[PBE0@PBE] rhombohedral Pb3AsPO8 (R3m, #160), under 4 GPa: calculated lowest direct band-gap energy E_dir = 5.340 eV
[DFT-r2SCAN] rhombohedral ZrTi4Nb3N8 (R3m, #160): mean atomic volume = 10.3 Å³/atom
[GFN1-xTB (tight binding)] Ga6P3As2Sb (Cm), +2% biaxial strain in the (010) plane: mean atomic volume = 24.6 Å³/atom
[PBE+D3(BJ)] hexagonal FeTaP2I2 (P-6m2, #187), -1.6% isotropic strain within the (0001) plane: calculated bandgap energy = 0.00 eV
[LAK] Co2SiGe (Pmc21): DOS within ~0.2 eV of EF = 0.597 states/eV per atom
[PBE0@PBE] orthorhombic YAgSTe (Pmm2, #25), (001) biaxial strain, ε∥ = +2%, ε⊥ = 0: calculated bandgap energy = 1.61 eV
[DFT-PBE] BaGe (Cmcm), +2% uniaxial strain along [001]: mean atomic volume = 34.3 Å³/atom; vs measured: unstrained BaGe (Cmcm): volume = 32.45 Å³/atom (diffraction)
[PET-OMAD-S (machine-learned potential)] rhombohedral CdHgZr2S6 (R32, #155): mean atomic volume = 22.0 Å³/atom
[PET-OMAD-S (machine-learned potential)] monoclinic GeSi3 (P2/m, #10), +1% [100] uniaxial strain: mean atomic volume = 20.7 Å³/atom
[DFT-HSE06] tetragonal Li2VSe2 (P-4m2, #115), ferromagnetic (100) sheets with alternating magnetization: calculated bandgap energy = 0.00 eV
[PET-MAD-S 1.6 (machine-learned potential)] orthorhombic GeSi3O8 (Cmmm, #65) (remark: without LO-TO splitting): ω_max(Γ) = 913 cm^-1
[DFT-PBEsol] trigonal InGa2N3 (P3m1, #156): unit cell dimension a = 3.293 Å, cell parameter along the c axis = 16.22 Å, crystal density = 6.458 g cm⁻³, nearest-neighbor distance averaged over all atoms = 1.970 Å
[DFT-PBE] monoclinic Na3ScCl6 (P2_1/c, #14), -1.6% isotropic strain within the (001) plane: distance from Cl to its farthest first-shell neighbor = 3.044 Å, strain perpendicular to the (001) plane = 1.536 %
[PBE0@PBE] rhombohedral LiInHf2O6 (R3, #146), -2% [0001] uniaxial strain: calculated bandgap energy = 6.53 eV
[DFT-PBEsol] orthorhombic SnSrRu2O6 (Imm2, #44): calculated bandgap energy = 0.00 eV
[DFT (LDA)] orthorhombic PdNiSn2 (Pmn2_1, #31), lattice parameters set to PdNiGe2 values: density of states at the Fermi energy = 0.238 states/eV per atom
[WC] monoclinic MnFeAlAs (P2_1, #4), +2% [100] uniaxial strain: net magnetic moment μ = 0.79 Bohr magnetons per atom
[MACE-MPA-0 (machine-learned potential)] tetragonal InLiO (P4/mmm, #123): lowest q = 0 optical phonon frequency ν_opt (minus sign if imaginary) = 84.89 cm^-1
[DFT-PBE] rhombohedral Ga5Sb4As (R3m, #160) (remark: doubtful): DOS within ~0.2 eV of EF = 0.027 states/eV per atom
[DFT-PBEsol] tetragonal TiVO4 (I-4m2, #119), +2.25% isotropic strain within the (110) plane: unit cell dimension a = 3.743 Å, cell parameter along the c axis = 9.583 Å, crystal density = 4.031 g cm⁻³, nearest-neighbor distance averaged over all atoms = 1.918 Å, d_min(V–first shell) = 1.909 Å, distance from V to its farthest first-shell neighbor = 1.942 Å
[MACE-MPA-0 (machine-learned potential)] orthorhombic In3GaAs3Sb (Amm2, #38) (remark: without LO-TO splitting): ω_max(Γ) = 207 cm^-1
[DFT (LDA)] rhombohedral iron(III) bromide (FeBr3) (R-3, #148) (remark: not the ground state): DOS within ~0.2 eV of EF = 0.643 states/eV per atom, spin polarization near the Fermi level = -3.78 %, max. atomic spin moment ms = 3.731 μ_B; vs measured: ordered moment = 4.9 μB (single crystal, for Fe, 4.8 K, single-crystal neutron diffraction)
[SevenNet-l3i5 (machine-learned potential)] monoclinic Ti3TaSi8 (Cm, #8), +1.2% [010] uniaxial strain: ΔE vs. the undeformed cell = 0.973 meV/atom, uniaxial stress σ (positive in tension) = 1.803 GPa
[LAK] Na6GeTe (P-6m2): DOS within ~0.2 eV of EF = 0.166 states/eV per atom